First-principles data

We ran DFT-PBEsol on tetragonal TiTaNb$_{2}$N$_{4}$ in P4mm, no. 99 and found that its D(E) averaged from about 0.2 eV below to about 0.2 eV above E$_{F}$ is 0.430 states/eV per atom, its Hill-averaged shear modulus G$_{H}$ is 156.6 GPa, its E$_{VRH}$ is 405.6 GPa, its C$_{11}$ is 530.1 GPa, its C$_{12}$ is 289.3 GPa and its C$_{13}$ is 194.2 GPa.

We ran DFT-PBEsol on hexagonal Ba$_{2}$NiAgAs$_{2}$ in P$\bar{6}$m2, no. 187 and found that its D(E) averaged from about 0.2 eV below to about 0.2 eV above E$_{F}$ is 0.629 states/eV per atom, its Hill-averaged shear modulus G$_{H}$ is 29.90 GPa, its E$_{VRH}$ is 76.95 GPa, its C$_{11}$ is 111.5 GPa, its C$_{12}$ is 55.06 GPa and its C$_{13}$ is 33.12 GPa.

We ran DFT-PBEsol on YPt2Cu in P4/mmm and found that its D(E) averaged from about 0.2 eV below to about 0.2 eV above E$_{F}$ is 0.163 states/eV per atom, its average Fermi velocity is 6.633 10⁵ m/s, its Hill-averaged shear modulus G$_{H}$ is 67.10 GPa, its E$_{VRH}$ is 177.2 GPa, its C$_{11}$ is 232.0 GPa and its C$_{12}$ is 125.7 GPa.

We ran DFT-r2SCAN on Ga2Al2PBi3 in R3m and found that its D(E) averaged from about 0.2 eV below to about 0.2 eV above E$_{F}$ is 0.072 states/eV per atom.

We ran DFT-r2SCAN on orthorhombic WNbCSi in Pmm2, no. 25 and found that its D(E) averaged from about 0.2 eV below to about 0.2 eV above E$_{F}$ is 0.446 states/eV per atom, its average Fermi velocity is 3.969 10⁵ m/s, its isotropically averaged Drude plasma energy is 4.386 eV and its orientationally averaged ρλ figure of merit is 14.09 10⁻¹⁶ Ω m².

When Li2PtSb in F-43m is calculated with DFT-r2SCAN, the D(E) averaged from about 0.2 eV below to about 0.2 eV above E$_{F}$ is 0.292 states/eV per atom and the average Fermi velocity is 8.543 10⁵ m/s.

We ran DFT (LDA) on tetragonal AlPdAu$_{6}$ in I4/mmm, no. 139 (on the lattice of MgPdAu6) and found that its D(E) averaged from about 0.2 eV below to about 0.2 eV above E$_{F}$ is 0.303 states/eV per atom.

When Fe2Ga in I4/mcm is calculated with PBEsol+SOC, the D(E) averaged from about 0.2 eV below to about 0.2 eV above E$_{F}$ is 0.675 states/eV per atom, the maximum atom-resolved spin moment is 2.415 μ_B and the highest atom-resolved orbital moment m$_{L}$ in absolute value is 0.079 μ_B.

When monoclinic Ag$_{3}$PdNi in P2/m, no. 10 is calculated with HSE12, the D(E) averaged from about 0.2 eV below to about 0.2 eV above E$_{F}$ is 0.230 states/eV per atom and the maximum atom-resolved spin moment is 1.049 μ_B.

When monoclinic CrAs$_{2}$ in C2/m, no. 12 (+1.5% uniaxial strain along [001]) is calculated with DFT-r2SCAN, the D(E) averaged from about 0.2 eV below to about 0.2 eV above E$_{F}$ is 0.331 states/eV per atom, the E(ε) − E(0) is 2.173 meV atom⁻¹ and the σ (uniaxial, tension positive) is 3.304 GPa.

When orthorhombic IrNiGeSi in Pmn2$_{1}$, no. 31 is calculated with MS-PBEl, the D(E) averaged from about 0.2 eV below to about 0.2 eV above E$_{F}$ is 0.168 states/eV per atom.

We ran rVV10 on trigonal NbVS$_{3}$Te in P3m1, no. 156 and found that its D(E) averaged from about 0.2 eV below to about 0.2 eV above E$_{F}$ is 0.599 states/eV per atom, its degree of spin polarisation around E$_{F}$ is 9.63 % and its maximum atom-resolved spin moment is 0.724 μ_B.

We ran DFT-PBEsol on CaPd2Ga3 in P6/mmm and found that its D(E) averaged from about 0.2 eV below to about 0.2 eV above E$_{F}$ is 0.482 states/eV per atom, its Hill-averaged shear modulus G$_{H}$ is 47.10 GPa, its E$_{VRH}$ is 122.7 GPa, its C$_{11}$ is 149.7 GPa, its C$_{12}$ is 63.36 GPa and its C$_{13}$ is 76.14 GPa.

When YCu2In in Fm-3m (on the lattice of HfCu2In) is calculated with WC, the D(E) averaged from about 0.2 eV below to about 0.2 eV above E$_{F}$ is 0.309 states/eV per atom and the average Fermi velocity is 6.923 10⁵ m/s.

We ran DFT (LDA) on rhombohedral Ca$_{2}$Co$_{3}$Au in R$\bar{3}$m, no. 166 and found that its D(E) averaged from about 0.2 eV below to about 0.2 eV above E$_{F}$ is 0.887 states/eV per atom, its degree of spin polarisation around E$_{F}$ is -59.18 % and its maximum atom-resolved spin moment is 1.342 μ_B.

We ran DFT-PBEsol on hcp Au in P63/mmc and found that its D(E) averaged from about 0.2 eV below to about 0.2 eV above E$_{F}$ is 0.297 states/eV per atom, its average Fermi velocity is 12.91 10⁵ m/s, its Hill-averaged shear modulus G$_{H}$ is 30.25 GPa, its E$_{VRH}$ is 85.77 GPa, its C$_{11}$ is 229.1 GPa and its C$_{12}$ is 168.1 GPa. As measured, Au (Fm-3m) has a Young's modulus of 79 GPa. As measured, Au (fcc, Fm-3m) has a shear modulus of 27 GPa.

When rhombohedral YNiZn$_{4}$ in R3m, no. 160 (on the lattice of YPdZn4) is calculated with DFT-PBEsol, the D(E) averaged from about 0.2 eV below to about 0.2 eV above E$_{F}$ is 0.576 states/eV per atom.

When tetragonal ZrTaSi in P4/nmm, no. 129 is calculated with TM (remark: doubtful), the D(E) averaged from about 0.2 eV below to about 0.2 eV above E$_{F}$ is 0.388 states/eV per atom.

When tetragonal Cu$_{4}$P in I4/m, no. 87 is calculated with DFT-HSE06, the D(E) averaged from about 0.2 eV below to about 0.2 eV above E$_{F}$ is 0.221 states/eV per atom.

When rhombohedral Mo$_{4}$Se$_{3}$ in R$\bar{3}$m, no. 166 is calculated with EV93, the D(E) averaged from about 0.2 eV below to about 0.2 eV above E$_{F}$ is 0.547 states/eV per atom.

When ScPdCuZn in F-43m is calculated with DFT-HSE06, the D(E) averaged from about 0.2 eV below to about 0.2 eV above E$_{F}$ is 0.430 states/eV per atom, the average Fermi velocity is 7.580 10⁵ m/s, the Hill-averaged shear modulus G$_{H}$ is 30.27 GPa, the E$_{VRH}$ is 83.23 GPa, the C$_{11}$ is 132.1 GPa and the C$_{12}$ is 100.0 GPa.

We ran WC on rutile WO$_{2}$ (-1% biaxial strain in the (100) plane) and found that its D(E) averaged from about 0.2 eV below to about 0.2 eV above E$_{F}$ is 0.235 states/eV per atom, its E(ε) − E(0) is 2.675 meV atom⁻¹ and its average in-plane stress (tensile positive) is -3.857 GPa.

When cubic Sc$_{2}$RuCo in Fm$\bar{3}$m, no. 225 is calculated with HSE03+SOC, the D(E) averaged from about 0.2 eV below to about 0.2 eV above E$_{F}$ is 0.470 states/eV per atom and the average Fermi velocity is 6.703 10⁵ m/s.

We ran DFT-PBEsol on rhombohedral InCu$_{2}$Sn$_{4}$ in R$\bar{3}$m, no. 166 (+2% biaxial strain in the (11-20) plane) and found that its D(E) averaged from about 0.2 eV below to about 0.2 eV above E$_{F}$ is 0.409 states/eV per atom, its E(ε) − E(0) is 4.093 meV atom⁻¹ and its average in-plane stress (tensile positive) is 1.515 GPa.